Calculated properties

La-Tl compound La₄Tl₃ (R3̄, rhombohedral)
functional: GGA-PBEsol
volume per atom: 30 Å^3/atom

Mg-La-Pt compound Mg₂La₂Pt₃ (R3̄m, rhombohedral)
functional: PET-OMat-S (machine-learned potential)
volume per atom: 23 Å^3/atom

In₄NSb₃ (R3m, rhombohedral), at 3 GPa
functional: HSE
volume per atom: 28 Å^3/atom

Ti3SiGe (Cmcm)
functional: r2SCAN+SOC
volume per atom: 17 Å^3/atom

LaZn4Ga2 (Cmmm), at 10 GPa
functional: HSE
volume per atom: 17 Å^3/atom

Ta₂SnS₄Se₂ (P3m1, trigonal), +2.4% biaxial strain in the (0001) plane
functional: r2SCAN+D3(BJ)
volume per atom: 23 Å^3/atom

LaRhSi2 (Cmcm)
functional: PET-OMat-S (machine-learned potential)
volume per atom: 19 Å^3/atom

Sr6SSe3Te2 (C2/m)
functional: HSE
volume per atom: 33 Å^3/atom

V-Cr-W compound V₈CrW (C2/m, monoclinic)
functional: HSE
remark: doubtful: it relaxed to a cell whose proportions differ from the given one's by over 8%
volume per atom: 13 Å^3/atom

ordered Al₀.₂₅In₀.₇₅Se (Cm, monoclinic), P1 order with 0% unlike pairs
functional: r2SCAN+D3(BJ)
volume per atom: 28 Å^3/atom

ScIn3C3 (P63/mmc)
functional: HSE12s
volume per atom: 15 Å^3/atom

Fe-Pt compound FePt₃ (I4/mmm, tetragonal)
functional: EAM (force field)
volume per atom: 14 Å^3/atom
experimental value: FePt3 (Pm-3m): volume 14.42 Å³/atom (diffraction)

barium molybdenum tungsten oxide BaMoWO₆ (P3̄1c, trigonal)
functional: GGA-PBEsol
volume per atom: 15 Å^3/atom

Ti₈Al₄CN₃ (P3̄m1, trigonal)
functional: GGA-PBEsol
volume per atom: 13 Å^3/atom

Sr-Pd-In compound SrPdIn (P6̄2m, hexagonal)
functional: r²SCAN
volume per atom: 25 Å^3/atom

AuSb₃O₆ (P2/m, monoclinic)
functional: r²SCAN
volume per atom: 15 Å^3/atom